{"formula": "CaPb3", "sg": "Pm-3m, #221", "xc": "RPBE", "remark": "doubtful", "density of states within about 0.2 eV of the Fermi level [states/eV per atom]": 0.398, "mean Fermi velocity [10⁵ m/s]": 4.629}
{"formula": "GdYBi2", "sg": "R-3m, #166", "xc": "PET-OMat-S (machine-learned potential)", "volume [Å³ per atom]": 32}
{"formula": "CdZnSe2", "sg": "Cm, #8", "case": "-1.6% isotropic strain within the (001) plane", "xc": "PBEsol", "hole mass (harmonic mean over directions) [m_e]": 0.213, "energy relative to the unstrained cell [meV/atom]": 3.409, "mean in-plane stress, positive in tension [GPa]": -1.261}
{"formula": "ZnSiN2", "sg": "P3m1, #156", "case": "under +1.5% shear between [11-20] and [1-100]", "xc": "revPBE", "theoretical smallest direct gap [eV]": 0.617}
{"formula": "SnSi2Ge3", "sg": "Cm", "case": "Imm2 order", "xc": "PBE", "lattice constant a [Å]": 7.107, "lattice constant b [Å]": 12.28, "lattice constant c [Å]": 4.093, "density [g/cm³]": 4.466, "mean distance to the nearest neighbour [Å]": 2.462}
{"formula": "Li2TaNbO6", "sg": "P4/m, #83", "xc": "PBE", "bulk modulus [GPa]": 147}
{"formula": "Pt2TlZn", "sg": "P4/mmm, #123", "xc": "PBEsol", "density [g/cm³]": 16.85, "mean distance to the nearest neighbour [Å]": 2.713, "lattice constant a [Å]": 2.980, "lattice constant c [Å]": 7.325, "mean distance from the Tl site to its 12 nearest neighbours [Å]": 2.973}
{"formula": "MgAg2SiS4", "sg": "I-4", "xc": "HSE06@PBE", "theoretical band gap [eV]": 3.0}
{"formula": "ZrTiSe2S2", "sg": "P3m1, #156", "xc": "PBE+D3(BJ)", "lattice constant a [Å]": 3.556, "lattice constant c [Å]": 23.13, "density [g/cm³]": 4.734, "mean distance to the nearest neighbour [Å]": 2.552, "shortest distance from Zr to its first shell of neighbours [Å]": 2.540, "longest distance from Zr to its first shell of neighbours [Å]": 2.657}
{"formula": "MgTa2O6", "sg": "P4_2/mnm, #136", "case": "at 12 gigapascals", "xc": "SevenNet-0 (machine-learned potential)", "volume [Å³ per atom]": 11, "observed": "MgTa2O6 (P42/mnm) at ambient pressure: volume 11.38 Å³/atom (diffraction)"}
{"formula": "Cu2ZnO4", "sg": "I41/amd", "xc": "PBEsol", "volume [Å³ per atom]": 11}
{"formula": "double perovskite Cs2AgSbBr6", "sg": "Fm-3m", "xc": "LDA", "volume [Å³ per atom]": 32}
{"formula": "GaAlAsSb", "sg": "R3m, #160", "case": "at 1 gigapascals", "xc": "PBE", "lowest optical phonon at the zone centre (negative if imaginary) [cm⁻¹]": 54.42}
{"formula": "Cs2CdPbBr6", "sg": "Fm-3m, #225", "xc": "PBEsol+D3", "volume [Å³ per atom]": 36}
{"formula": "Sn2ZrTiO6", "sg": "P4mm, #99", "xc": "GW (G0W0@PBEsol)", "theoretical smallest direct gap [eV]": 3.262}
{"formula": "Zr3CN", "sg": "R3m, #160", "xc": "PBE", "density of states within about 0.2 eV of the Fermi level [states/eV per atom]": 0.694}